orthorhombic Ga2Se5 (#18) was studied in r2SCANh, where its static dielectric constant κ equals 10.5.
orthorhombic CaO4Zn3 (#31) was studied in HSE06, where its calculated E_g (direct) equals 3.22 eV.
Within r2SCAN, rhombohedral HHfIr3 (#160) is found to have a density of 19.41 g cm⁻³, an energy relative to the most stable decomposition products of 44 meV/atom, a cohesive energy E_c of 6.65 eV per atom and a density of states at the Fermi energy of 0.27 per eV per atom.
LaB (Cmcm) (spin-orbit: if heavy) was studied in anisotropic Eliashberg theory in r2SCAN, where its anisotropic Eliashberg Tc with the r2SCAN functional (incl. SOC correction, if any) equals 2.3 K.
orthorhombic Mn3O8Ta (#65) (gap: HSE06, wavelength: 193, thickness: 500) was studied in an independent-particle absorption spectrum (r2SCAN, shifted to HSE06's gap), where its calculated offset of the absorption edge above E_g equals 0.05 eV, its n at 193 nm equals 2.54 and its birefringence value (Δn) at λ = 193 nm equals 0.316.
Within r2SCAN0, Rb2PtF6 (P-3m1) is found to have a mean atomic volume of 16.1 Å³/atom.
orthorhombic CsO6ScSe2 (#62) was studied in HSE06, where its calculated E_g (direct) equals 5.88 eV and its calculated SOC-corrected band gap equals 5.83 eV. Experiment gives it an optical gap of 5.2 eV (298 K, UV-vis diffuse reflectance).
trigonal PdRb4 (#164) was studied in r2SCAN+rVV10, where its net magnetization equals 0.00 μB/atom.
Within r2SCAN, Ti6O9(BO3)N (P-6) is found to have a G-modulus of 52 GPa and a Young's modulus of 137 GPa.
Within Meep, on r2SCAN with the gap of HSE06, orthorhombic O2Po (#61) is found to have an efficiency of one zone of a flat lens at a wavelength of 532 nm of 62 %.
Within r2SCAN, tetragonal MgPb3S4 (#123) is found to have a calculated band-gap energy of 0.64 eV.
Within r2SCAN+rVV10, orthorhombic CdCsDyTe3 (#63) is found to have a bulk modulus K of 22 GPa.